tetragonal Ba2MgSe2F2 (P-4m2) was studied in HSE06, where its computed band gap equals 3.63 eV.

Within HSE06, hexagonal BaSn5 (P6/mmm) is found to have a computed band gap of 0.00 eV. When it is measured, the band gap is 0 eV (a metal, no gap).

Within SCAN+rVV10, tetragonal Nb3W4Mo (I4/mmm) (I4/mmm ordered phase, 50% dissimilar pairs) is found to have a computed band gap of 0.00 eV.

Within HISS, triclinic ZnCdMnNbO6 (P1) (ferromagnetic) is found to have a computed band gap of 3.55 eV.

Within HSE06, monoclinic Hf2Pd3Au4 (C2/m) (uniaxial [010] strain of +2.4%, laterally clamped) is found to have a computed band gap of 0.00 eV.

rhombohedral double perovskite Ba2BiTaO6 (-2.4% axial strain in the [11-20] direction) was studied in HSE06@PBE (remark: doubtful: the cells may differ in a second way, such as a distortion that only some of them made, so their differences needn't come from the stated change), where its computed band gap equals 3.51 eV. Experimentally, Ba2BiTaO6 (R-3) has a band gap of 3.2 eV (film, 40 nm, optical absorption).

hexagonal W3Co2Al3 (P-62m) was studied in optB88-vdW, where its computed band gap equals 0.00 eV.

Within HISS, orthorhombic Ru3NiAl6 (Amm2) is found to have a computed band gap of 0.00 eV.

monoclinic Y6CP2S3 (C2/m) (shear strain of +3% between the [100] and [010] directions) was studied in r2SCAN, where its computed band gap equals 0.00 eV.

cubic V7Ag (Im-3m) was studied in PBEsol+SOC, where its computed band gap equals 0.00 eV.

LaNiO2 (P4/mmm) (at 5 GPa) was studied in HSE06, where its computed band gap equals 0.00 eV.

Within LDA+U, orthorhombic VNO2F6 (Cmmm) (remark: doubtful: it relaxed to a cell whose proportions differ from the given one's by over 8%) is found to have a computed band gap of 3.17 eV.